DFT results

When orthorhombic Pd2B (Pnnm, orthorhombic) is calculated with PBEsol, the unit cell dimension a is 4.7021 Å, the lattice parameter b is 5.080 Å and the unit cell dimension c is 3.1165 Å. When Pd2B (Pnnm) is measured, a = 4.692, b = 5.127, c = 3.11 Å (diffraction, on the paper's own axes).

When Ga and Gd co-doped wurtzite AlN (16.7% and 16.7% of cation sites, respectively) (fully relaxed, single Al32Ga8Gd8N48 SQS) is calculated with r2SCAN+rVV10 (remark: not checked against measurements), the a-axis length is 3.239 Å and the c-axis length is 5.140 Å.

We ran r2SCAN+rVV10 on layered hexagonal (held flat) GaN with Ca on 25% of the cation sites and Ta on 12.5% of the cation sites (stress-free, one quasi-random Ga30Ca12Ta6N48 cell) (remark: not checked against measurements) and found that its a-axis length is 3.549 Å and its c-axis length is 4.586 Å.

When rutile-type TiO2 with 1 substitutional Pb on the Ti sublattice and 1 vacancy on the O sublattice per 8-formula-unit cell (lowest-energy arrangement identified, zero stress, space group Cm (No. 8), axes of the ideal rutile cell with a ≤ b) is calculated with r2SCAN+rVV10 (remark: not checked against measurements; the rutile cell is partly reconstructed), the unit-cell dimension a is 4.668 Å, the lattice parameter b is 4.668 Å, the cell length c is 2.975 Å, the V/Z is 32.37 Å^3 and the maximum lattice angle deviation from 90° is 2.7 °.

We ran r2SCAN+rVV10 on zincblende GaN with 33.3% Nd cation substitution (fully relaxed, single Ga32Nd16N48 SQS) (remark: not checked against measurements) and found that its a-axis length is 4.794 Å.

When orthorhombic Al3Ni2La (Cmcm, orthorhombic) (axis convention c < b < a) is calculated with r2SCAN, the unit cell dimension a is 10.215 Å, the lattice parameter b is 7.766 Å and the unit cell dimension c is 5.100 Å. Experimentally, Al3Ni2La (Cmcm) has a = 10.173, b = 7.834, c = 5.137 Å (diffraction, on the paper's own axes).

When zinc blende GaN with In on 33.3% of the cation sites (stress-free, one quasi-random Ga32In16N48 cell) is calculated with PBEsol (remark: not checked against measurements), the a-axis length is 4.658 Å.

We ran PBEsol on rutile-phase TiO2 with 1 substitutional Sn on the Ti sublattice per 8-formula-unit supercell (fully strained epitaxial (110) film on MoO2, monoclinic Cm phase, ideal rutile axes, a ≤ b) (remark: not checked against measurements) and found that its unit-cell dimension a is 4.776 Å, its lattice parameter b is 4.776 Å, its cell length c is 2.773 Å, its V/Z is 31.61 Å^3 and its maximum lattice angle deviation from 90° is 2.0 °.